First-principles data

Compound; Symmetry; System; Method; Remark; Electron affinity [eV]; experiment
InBPAs; P3m1; (11-20) surface, 7.4 Å film; revPBE; -; 3.84; -
SiO2(1 0 0) slab; #4; 13.1 Å film; DFT (PBE); -; 4.95; SiO2 (phase not stated): electron affinity = 0.9 eV
SrCd2P2(0001) slab; #164; 14.6 Å film; HSE06@PBE; -; 3.24; -
zincblende ScN(1 1 0) slab; -; 6.8 Å film; r2SCAN meta-GGA; -; 1.85; -
InGaSe2; Cm; sheet, 1 layer; r2SCAN meta-GGA; doubtful; 4.09; -
WSSe; #160; ultrathin sheet, 2 layers; SCAN; doubtful; 3.38; -
AlTaO4(1 0 0) slab; #12; 11.6 Å film; HSE06@PBE; -; 3.01; -
InGa2Al2As5(0 1 0) slab; #8; 8.2 Å film; DFT (PBE); -; 3.95; -
rhombohedral GeSe; -; ultrathin sheet, 1 layer; HSE06 hybrid DFT; doubtful; 3.59; GeSe (Pnma): electron affinity = 4.27 eV (ionisation energy less the band gap)
MgCd2Te3; Imm2; (010) surface, 6.9 Å film; HSE06@PBE; -; 3.48; -
CdCl2-type NiI2; R-3m; sheet, 3 layers; PBE+D3(BJ); not the ground state; 5.00; -
Cd2SSe(11-20) slab; #156; 6.3 Å film; DFT-LDA; -; 4.20; -
thortveitite (Sc2Si2O7); -; (1 1 0) slab, 5.0 Å film; DFT-LDA; -; 3.63; -
InGa2As3; I-4m2; (100) surface, 6.2 Å film; rVV10; -; 4.60; -
ZnSiPAs(11-20) slab; #160; 7.7 Å film; DFT-LDA; -; 4.92; -
InGa3N4(0 1 0) slab; #8; 4.9 Å film; optB86b-vdW; -; 4.78; -
half-Heusler ZrCoBi(1 1 0) slab; -; 11.0 Å film; SCAN; -; 3.88; -
Ca2SeTe(11-20) slab; #160; 4.7 Å film; HSE06@PBE; -; 2.55; -
HfZrO4; -; (010) thin film, about 10 Å thick (on the ordered crystal's own axes); DFT (PBE); -; 3.66; -
InAlO3(1 0 0) slab; #12; 12.6 Å film; WC; -; 4.28; -
ZnO; F-43m; (110) surface, 6.4 Å film; DFT-LDA; -; 4.96; ZnO (P63mc): electron affinity = 4.42 eV (photoemission ionisation energy minus band gap)
wurtzite InP(11-20) slab; #186; 4.2 Å film; DFT (PBE); -; 3.54; InP (F-43m): electron affinity = 4.4 eV (approximate value)
rocksalt MgSe(1 1 0) slab; -; 9.7 Å film; HSE06@PBE; -; 3.78; -
KMgBi(1 0 0) slab; #129; 7.3 Å film; BLYP; -; 2.59; -